rock-salt InSb (space group Fm-3m), +0.5% biaxial strain in the (001) plane by DFT-r2SCAN → lowest optical phonon at the zone centre (negative if imaginary) 94.60 cm⁻¹
LiIO3 (space group P63), +3% uniaxial strain along [0001] by DFT-PBEsol → static permittivity 9 [measured: unstrained LiIO3 (P63): static permittivity 6.6 (for longitudinal-wave transducer element)]
B3 AgBr, (001)-plane biaxial strain: +0.5% by DFT-PBE (remark: without LO-TO splitting) → top optical phonon 97 cm⁻¹ [measured: unstrained AgBr (Fm-3m): highest zone-centre phonon 85 cm⁻¹ (25 K, far-infrared reflection)]
tetragonal ZnSnO2 (space group P4mm, #99) by rVV10 → energy of formation -1.3 eV per atom
WZ GaAs by GFN1-xTB (tight binding) → shear modulus (Hill average) 28.08 GPa, Young's modulus (Hill average) 71.71 GPa, elastic constant C11 95.55 GPa, elastic constant C12 36.20 GPa, elastic constant C13 25.57 GPa, elastic constant C33 116.3 GPa [measured: GaAs (F-43m): shear modulus 46.6 GPa, Young's modulus 118 GPa]
rhombohedral ordered GaP0.875As0.125 (space group R3, #146), (0001)-plane biaxial strain: +1% by SevenNet-l3i5 (machine-learned potential) → volume 20 Å³ per atom
27R-SiC by PET-MAD-S 1.6 (machine-learned potential) → energy of formation -0.3 eV per atom [measured: SiC (β, cubic, F-43m): formation enthalpy -65.3 kJ/mol (298 K)]
SnGeSi6O16 (space group C2), -2% biaxial strain in the (010) plane by DFT-PBEsol → calculated smallest direct gap 3.931 eV
tetragonal Sr2ZrRuO6 (space group I4/m, #87), at 4.5 GPa by DFT-PBEsol → lattice constant a 5.584 Å, lattice constant c 8.025 Å, density 6.152 g/cm³, mean distance to the nearest neighbour 2.093 Å, shortest distance from Zr to its first shell of neighbours 2.051 Å, longest distance from Zr to its first shell of neighbours 2.051 Å
Cs2PdF6 (space group Fm-3m), +2% uniaxial strain along [111] by DFT-r2SCAN → mean electron mass 3.32 electron masses
γ-TeO2 (space group P212121), +0.75% biaxial strain in the (001) plane by PBE+D3 → calculated band gap 2.8 eV [measured: unstrained TeO2 (amorphous): optical gap 3.44 eV]
1T-HfSe2 (space group P-3m1) by PBE+D3(BJ) (remark: doubtful) → volume 24 Å³ per atom